DFT (r2SCAN) predicts that AuIn2Bi2 (I4mm, no. 107) (remark: doubtful: it includes the strain energy of another functional's geometry) has an E_form of 0.07 eV atom⁻¹.
vdW-DF-cx gives SrVN2 (P2_1/c, no. 14) (remark: doubtful) an E_form of -1.52 eV atom⁻¹.
DFT (LDA) gives WAs2 (I4/mmm, no. 139) (remark: doubtful: it includes the strain energy of another functional's geometry) an E_form of 0.18 eV atom⁻¹.
DFT (PBEsol) gives SiC (P3m1, no. 156) an E_form of 0.52 eV atom⁻¹. Experiment gives SiC (3C, F-43m) a formation enthalpy of -62.7 kJ/mol (298 K).
MACE-MPA-0 (machine-learned potential) predicts that NbO2 (Fm-3m) has an E_form of -2.42 eV atom⁻¹. Measurements on Nb2O4 (I41/a) find a formation enthalpy of -387.8 kcal/mol (298 K).
DFT (PBE) gives In3AlB2N6 (P31m, no. 157) an E_form of -0.06 eV atom⁻¹.
PET-OMat-S (machine-learned potential) predicts that Ga4PAs3 (Amm2, no. 38) has an E_form of -0.35 eV atom⁻¹.
DFT (PBE) gives SnGeSiO6 (P2, no. 3) an E_form of -1.87 eV atom⁻¹.
PET-OMat-S (machine-learned potential) gives TiAl (Cmcm, no. 63) an E_form of -0.36 eV atom⁻¹. In the lab, TiAl (P4/mmm) shows a formation enthalpy of -80.2 kJ/mol, or -0.4156 eV/atom.
DFT (r2SCAN) predicts that Sr2HfTiO6 (Amm2, no. 38) has an E_form of -3.52 eV atom⁻¹.
PET-MAD-S 1.6 (machine-learned potential) predicts that Zr4ZnGeC2 (P-6m2, no. 187) has an E_form of -0.80 eV atom⁻¹.
DFT (LDA) gives Hf4Ta3 (Imm2) an E_form of 0.18 eV atom⁻¹.